Simulation summary

Al substituting for Cd (Al_{Cd}) in Cu2CdO4 in I41/a, #88 (1 in every 4 substituted) was studied in r2SCAN, where its calculated widest DOS gap near the Fermi level E_F equals 0.610 eV and its calculated E_LUMO − E_HOMO equals 0.000 eV. A neutral Sn-on-Se antisite defect (Sn_{Se}) (next to 2 Hf and 1 Sn) in a sheet of HfSn2S3Se3 (27-site supercell) was studied in HISS, where its calculated widest DOS gap near the Fermi level E_F equals 1.133 eV and its calculated E_LUMO − E_HOMO equals 0.186 eV. Sb substituting for Sn (Sb_{Sn}) in SrSnGeO5 in C2/c, #15 (1 in every 4 substituted) was studied in HSE06, where its calculated widest DOS gap near the Fermi level E_F equals 3.517 eV and its calculated E_LUMO − E_HOMO equals 0.000 eV. Within HSE06, Al substituting for Cd in Rb2CaCdF6 in Fm-3m (1 in 4) is found to have a calculated widest DOS gap near the Fermi level E_F of 6.991 eV and a calculated E_LUMO − E_HOMO of 0.000 eV. Within HSE06+D3(BJ), ZrSe2Br2 in P-1, #2 is found to have a calculated widest DOS gap near the Fermi level E_F of 2.030 eV and a calculated E_LUMO − E_HOMO of 2.030 eV. Within optB86b-vdW, a neutral Zr vacancy (site 1 of 2) in Zr3WN6 in Cmc21 (40-atom cell) is found to have a calculated widest DOS gap near the Fermi level E_F of 1.290 eV and a calculated E_LUMO − E_HOMO of 0.000 eV. Within r2SCAN, I substituting for At (I_{At}) in CaHOAt in C2/m, #12 (1 in every 8 substituted) is found to have a calculated widest DOS gap near the Fermi level E_F of 3.292 eV and a calculated E_LUMO − E_HOMO of 3.292 eV. Neutral interstitial Cs (Cs_{i}) in Cs2MgCrH6 in P-3m1, #164 (30-site supercell) was studied in revTPSS, where its calculated widest DOS gap near the Fermi level E_F equals 0.455 eV and its calculated E_LUMO − E_HOMO equals 0.000 eV. Within PBEsol, Pb substituting for Cu (Pb_{Cu}) in Cu2InGaS4 in I-42m, #121 (1 in every 8 substituted) is found to have a calculated widest DOS gap near the Fermi level E_F of 0.239 eV and a calculated E_LUMO − E_HOMO of 0.000 eV. Si substituting for Ga (next to 4 Sb) in InGa3P2Sb2 in P-4m2 (1 in 12) was studied in r2SCAN, where its calculated widest DOS gap near the Fermi level E_F equals 0.338 eV and its calculated E_LUMO − E_HOMO equals 0.000 eV. Te substituting for Mg (site 2 of 3) in wadsleyite (Mg2SiO4) in Imma (1 in 16) was studied in optB88-vdW (remark: doubtful), where its calculated widest DOS gap near the Fermi level E_F equals 2.107 eV. In the lab, undoped Mg2SiO4 (Pnma) shows an optical gap of 8.4 eV (optical absorption and reflectivity). Fe substituting for Mn (Fe_{Mn}) in HMnOCl in Cmc21, #36 (1 in every 8 substituted) was studied in r²SCAN+rVV10, where its calculated widest DOS gap near the Fermi level E_F equals 1.274 eV and its calculated E_LUMO − E_HOMO equals 1.274 eV.